DFT results

Experiment gives LaScO3 (Pnma) at ambient pressure a volume of 13.31 Å³/atom (diffraction). rev-vdW-DF2 predicts that LaScO₃ [P-6m2] (at a pressure of 1.5 GPa) has a mean atomic volume of 18.4 Å³ per atom.
MACE-MPA-0 (machine-learned potential) gives TaTiW₂ [P4/mmm] a Voigt–Reuss–Hill shear modulus of 63.06 GPa, a VRH-averaged elastic modulus E of 171.5 GPa, an elastic stiffness coefficient c11 of 286.1 GPa, an elastic stiffness coefficient c12 of 178.8 GPa, an elastic stiffness coefficient c13 of 151.9 GPa and an elastic stiffness coefficient c33 of 300.5 GPa.
Experimentally, SrCl2 (C1 (fluorite or antifluorite type), Fm-3m) at ambient pressure has a = 6.98 Å. Experimentally, SrCl2 (Fm-3m) at ambient pressure has a density of 3.05 g/cm³ (given as specific gravity). DFT (PBEsol) predicts that fluorite-type SrCl₂ (at a pressure of 4.5 GPa) has a length of lattice vector a of 6.699 angstrom, a theoretical density of 3.502 g/cc, a mean NN distance of 2.901 angstrom, a distance from strontium to the closest atom in its first coordination shell of 2.901 angstrom, a maximum first-shell bond length around strontium of 2.901 angstrom and a volume change of -9.047 %.
Measurements on LaIr3B2 (P6/mmm) find a volume of 13.82 Å³/atom (diffraction). PET-MAD-S 1.6 (machine-learned potential) predicts that LaIr₃B₂ [P6/mmm] has a mean atomic volume of 13.8 Å³ per atom.
PET-MAD-S 1.6 (machine-learned potential) gives SiTiN₂ [R-3m] a lowest zone-center optical phonon frequency (negative if imaginary) of 258.0 cm⁻¹.
PBE+D3(BJ) predicts that NaAg₃Cl₄ [Pm-3m] has a ΔH_mix relative to AgCl (Fm-3m) and NaCl (Fm-3m) of 0.674 meV per atom.
In the lab, unstrained CdTe (F-43m) shows a hole mass of 0.72 m_e. GLLB-SC gives CdTe (+1% isotropic strain within the (001) plane) a hole effective mass (harmonic mean over directions) of 0.194 m_e.
PET-OMAD-S (machine-learned potential) predicts that CuAg₃Br₄ [Pm-3m] has an enthalpy of formation of -0.29 eV/atom.
DFT (PBEsol) gives InAlP₂ [R-3m] a mean density of states in a window of roughly ±0.2 eV centred on EF of 0.472 states/eV per atom, a mean carrier speed at the Fermi energy of 5.792 10⁵ m/s, a Drude ħω_p (rms average over x, y and z) of 5.480 eV, a bare in-plane plasma frequency ωp,ab of 5.113 eV, an unscreened plasma frequency along c of 6.147 eV and a product of resistivity and electron mean free path, averaged over directions of 11.82 10⁻¹⁶ Ω m².
PET-OMat-S+D3(BJ) (machine-learned potential) predicts that GaAl₂As₃ [P3m1] has a mean atomic volume of 22.8 Å³ per atom.
SCAN gives A15 Nb3Sn [Pm-3n] (+1.5% biaxial strain in the (001) plane) a mean density of states in a window of roughly ±0.2 eV centred on EF of 1.192 states/eV per atom.
DFT (PBEsol) gives CaPd [Pm-3m] (same cell size and shape as CaCd) a bulk elastic modulus of 17 GPa.
Experimentally, Si (Fd-3m) has a volume of 20.02 Å³/atom (298 K, diffraction). DFT (PBEsol) predicts that β-tin Si [I4₁/amd] has a mean atomic volume of 15.1 Å³ per atom.
DFT (PBEsol) gives Ca₂PBr [R-3m] an elastic stiffness coefficient c13 of 21.42 GPa, an elastic stiffness coefficient c33 of 57.78 GPa, an elastic stiffness coefficient c44 of 20.99 GPa, a polycrystalline Poisson's ratio ν (Hill average) of 0.243, a polycrystalline longitudinal sound velocity of 4.800 km/s and a polycrystalline transverse sound velocity of 2.796 km/s.
PET-OMAD-S (machine-learned potential) predicts that In₂BP₃ [I-4m2] has an enthalpy of formation of 0.04 eV/atom.
DFT (r2SCAN) gives CaLi [Pm-3m] an electron-phonon coupling constant λ of 0.171 and a 300 K electron mean free path of 21.33 nm.
In the lab, YGa2 (C32, P6/mmm) at ambient pressure shows a band gap of 0 eV (a metal, no gap). DFT (PBEsol) gives YGa2 [P6/mmm] (at 1 GPa) a computed electronic band gap of 0.00 eV.
DFT (r2SCAN) gives PbAg2S2 [P-3m1] a hole effective mass (harmonic mean over directions) of 0.956 m_e.
Experiment gives LiMgP (F-43m) a = 6.023 Å (C1). DFT (PBEsol) gives α-LiMgP a theoretical density of 1.944 g/cc, a mean NN distance of 2.584 angstrom, a length of lattice vector a of 5.968 angstrom and a mean P-site bond distance (CN = 8) of 2.584 angstrom.
DFT (PBE) gives ScInN₂ [R3m] a mean atomic volume of 15.2 Å³ per atom.
Experiment gives Pt (Fm-3m) a resistivity of 10.6 μΩ cm (wire). DFT (PBEsol) predicts that Pt has a room-temperature resistivity of 8.3 μΩ cm.
Experimentally, AuZn (CsCl type, Pm-3m) at ambient pressure has a band gap of 0 eV (a metal, no gap). DFT (PBE) predicts that B2 AuZn [Pm-3m] (at a pressure of 5 GPa) has a computed electronic band gap of 0.00 eV.
PET-OMAD-S (machine-learned potential) gives Mg₅Al₃ [Amm2] an enthalpy of formation of 0.03 eV/atom.
DFT (PBEsol) gives WTiN [R3m] a bulk elastic modulus of 274 GPa.